According to GFN1-xTB (tight binding), hexagonal TaMo₃S₈ [#187] has a volume per atom of 18 Å³ per atom.
According to PET-OMat-S+D3(BJ) (machine-learned potential), cubic aluminium phosphide (uniaxial [110] strain of +2.4%) has a volume per atom of 20 Å³ per atom.
According to RPBE, γ-cuprous chloride (uniaxial [001] strain of +1%) has a volume per atom of 21 Å³ per atom. Experiment gives unstrained CuCl (F-43m) a volume of 19.90 Å³/atom (diffraction).
According to PBEsol, monoclinic HfIr₂NiSi₄ [#6] has a volume per atom of 15 Å³ per atom.
According to PBEsol, trigonal YBiIn₂O₆ [#164] (ε_biax = +3% in the (0001) plane) has a volume per atom of 15 Å³ per atom.
According to PET-OMat-S (machine-learned potential), FeCo2NiB2 [Cm] (+1% biaxial strain in the (001) plane) has a volume per atom of 9 Å³ per atom.
At the PET-MAD-S 1.6 (machine-learned potential) level, cubic W₄GaSe₈ [#216] shows a volume per atom of 21 Å³ per atom.
According to PET-OMAD-S (machine-learned potential), orthorhombic Ir₂GeSi [#31] (uniaxial [100] strain of -2%) has a volume per atom of 15 Å³ per atom.
At the PBEsol level, LiF (lithium fluoride) (uniaxial [001] strain of -0.5%) shows a volume per atom of 8 Å³ per atom. In the lab, unstrained LiF (Fm-3m) shows a volume of 8.17 Å³/atom (diffraction).
At the GFN1-xTB (tight binding) level, rhombohedral Si₅Ge₃Sn₂ [#160] (ε_biax = +1.5% in the (0001) plane) shows a volume per atom of 25 Å³ per atom.
According to PBE+D3(BJ), cubic Ga₄PN₃ [#215] has a volume per atom of 14 Å³ per atom.
At the SevenNet-0 (machine-learned potential) level, rhombohedral NaHF₂ (sodium hydrogen fluoride) [#166] shows a volume per atom of 12 Å³ per atom. Experiment gives it a volume of 11.98 Å³/atom (diffraction).